Q: What does DFT-PBEsol give for MgSn3C4N8 (No. 166)?
A: The orientationally averaged effective hole mass (harmonic average) is 0.505 m0, the G_Hill is 24.86 GPa, the E_Hill is 66.76 GPa, the elastic stiffness constant C11 is 88.63 GPa and the elastic stiffness constant C12 is 40.57 GPa.

Q: What does DFT-HSE06 give for Sn6GeSi3 (R3m) (remark: doubtful: it includes the strain energy of another functional's geometry)?
A: The enthalpy of formation is 0.16 eV atom⁻¹.

Task: estimate the DFT-r2SCAN result for Fe2Pd2Ni3 (No. 12).
Answer: N(E) within ~0.2 eV of E_F 0.798 states/eV per atom, DOS spin polarization near E_F -67.35 % and largest atomic spin magnetic moment 3.291 Bohr magnetons

Task: estimate the rVV10 result for C12H12N2Se2 (No. 2) (at a pressure of 3 GPa).
Answer: calculated min. direct gap 1.567 eV

Q: What does AM05 give for MnRu4Pb3 (No. 139) (biaxial ε_∥ = +1.6%, (001) plane)?
A: The magnetic moment per atom is 0.00 μ_B/atom.

Task: estimate the DFT-PBEsol result for CsBe4As3 (No. 123) (-3% [001] uniaxial strain).
Answer: average volume per atom 18.0 A^3/atom

Q: What does vdW-DF-cx give for a two-dimensional structure of SnGeSe4?
A: The calculated E_g is 0.18 eV.

Task: estimate the MACE-MPA-0 (machine-learned potential) result for Co4Fe2PtNi3 (No. 99) (remark: doubtful: it relaxed to a cell whose proportions differ from the given one's by over 8%).
Answer: elastic stiffness constant C11 233.6 GPa, elastic stiffness constant C12 172.4 GPa, elastic stiffness constant C13 198.4 GPa, elastic stiffness constant C33 194.0 GPa and elastic stiffness constant C44 139.4 GPa

Task: estimate the DFT-r2SCAN result for Ba3Sr3Pb2SbGe3 (No. 5) (biaxial ε_∥ = +1%, (010) plane).
Answer: unit cell dimension a 10.41 Å, lattice parameter b 12.19 Å, c-axis lattice parameter 6.839 Å, volumetric mass density 5.594 g/cm3, ⟨d_NN⟩ 3.192 Å and distance from germanium to the closest atom in its first coordination shell 2.894 Å

Q: What does DFT-PBEsol give for Fe2TeS6 (P42/mnm) (at 15 GPa)?
A: The average volume per atom is 15.8 A^3/atom.

Q: What does DFT-PBEsol give for LiBaSrO6At (No. 216) (remark: without LO-TO splitting)?
A: The highest phonon wavenumber at q = 0 (without LO–TO splitting) is 670 cm⁻¹.

Q: What does DFT-PBEsol give for Ga4NP2Sb (Pmm2)?
A: The average volume per atom is 19.4 A^3/atom.

Task: estimate the DFT-r2SCAN result for Zn8SeTe7 (Pmm2) (+2.4% shear strain between [100] and [001]).
Answer: calculated min. direct gap 1.468 eV

Q: What does DFT (LDA) give for VNO2F6 (No. 65) (remark: doubtful: it includes the strain energy of another functional's geometry)?
A: The enthalpy of formation is -2.13 eV atom⁻¹.

Task: estimate the DFT-PBEsol result for Y4CoCuS2 (No. 38) (biaxial ε_∥ = +1.5%, (001) plane).
Answer: calculated E_g 0.00 eV

Q: What does MACE-MPA-0 (machine-learned potential) give for PdCo2Si4 (No. 166)?
A: The G_Hill is 54.52 GPa, the E_Hill is 145.9 GPa, the elastic stiffness constant C11 is 194.5 GPa, the elastic stiffness constant C12 is 130.9 GPa, the elastic stiffness constant C13 is 96.43 GPa and the elastic stiffness constant C33 is 334.0 GPa.

Task: estimate the vdW-DF2 result for TaTiW2 (No. 225).
Answer: compression modulus 196 GPa

Task: estimate the v2-sregTM result for CsUAuTe3 (Cmcm) (+2.4% biaxial strain in the (010) plane).
Answer: magnetic moment per atom 0.33 μ_B/atom

Task: estimate the DFT-r2SCAN result for PdAuGa2 (No. 123).
Answer: average volume per atom 15.7 A^3/atom

Task: estimate the PBEsol+SOC result for VO2(R) (+1.12% [110]/[001] shear strain).
Answer: magnetic moment per atom 0.33 μ_B/atom

Task: estimate the DFT-PBEsol result for K3GaH2F4 (No. 12).
Answer: effective mass of electrons 1.17 m0

Q: What does SOGGA give for Nb3Se2 (I4/mmm) (+2% biaxial strain in the (001) plane)?
A: The N(E) within ~0.2 eV of E_F is 0.485 states/eV per atom.

Q: What does DFT-HSE06 give for MgHg2ZnTe4 (No. 115) (-0.5% [001] uniaxial strain)?
A: The average volume per atom is 33.2 A^3/atom.

Task: estimate the LDA (VWN) result for YCr2Si2 (No. 139) (biaxial ε_∥ = +2%, (001) plane).
Answer: N(E) within ~0.2 eV of E_F 0.489 states/eV per atom and largest atomic spin magnetic moment 1.695 Bohr magnetons

Task: estimate the DFT-r2SCAN result for YLuSb (No. 129).
Answer: unit cell dimension a 4.419 Å, c-axis lattice parameter 8.363 Å, volumetric mass density 7.844 g/cm3 and ⟨d_NN⟩ 3.126 Å

Q: What does DFT-HSE06 give for Th4N2Bi2SO (No. 21) (biaxial ε_∥ = +1%, (100) plane)?
A: The unit cell dimension a is 5.896 Å, the lattice parameter b is 13.35 Å, the c-axis lattice parameter is 5.992 Å, the volumetric mass density is 10.01 g/cm3, the ⟨d_NN⟩ is 2.623 Å and the distance from nitrogen to the closest atom in its first coordination shell is 2.464 Å.

Measurements on VPt3 (Pm-3m) find a saturation moment per atom of 0.025 μB (4.2 K, high-field magnetization to 150 kOe).
Q: What does DFT (LDA) give for VPt3 (No. 194) (remark: doubtful: the run may have ended in a false, metastable or unconverged electronic or spin state)?
A: The magnetic moment per atom is 0.00 μ_B/atom.

Task: estimate the DFT-r2SCAN result for Nb3Ta2Mo2 (No. 166) (in the unit cell of Nb3Ru2Mo2).
Answer: ⟨d_NN⟩ 2.706 Å and avg. NN distance at the Ta site (14 neighbors) 2.929 Å

Q: What does DFT-PBEsol give for PbPr2Sc2O7 (No. 139) (at a pressure of 2 GPa)?
A: The unit cell dimension a is 3.990 Å, the c-axis lattice parameter is 20.45 Å, the volumetric mass density is 7.049 g/cm3, the ⟨d_NN⟩ is 2.132 Å, the distance from lead to the closest atom in its first coordination shell is 2.821 Å and the largest Pb–ligand distance in the first coordination shell is 3.046 Å.

Task: estimate the DFT-PBEsol result for TiAu4 (I4/m) (-1.5% uniaxial strain along [110]).
Answer: E(ε) − E(0) 1.458 meV/atom and uniaxial stress σ (positive in tension) -1.634 GPa

Q: What does SCAN give for TaMoPt8 (Cmmm) (remark: doubtful: the average over energy may be far from the value at the Fermi level itself, and can even change the other way)?
A: The N(E) within ~0.2 eV of E_F is 0.982 states/eV per atom.

Task: estimate the DFT-r2SCAN result for Rb3RhH6 (No. 225) (at a pressure of 3 GPa).
Answer: median optical transition energy E_med 7.476 eV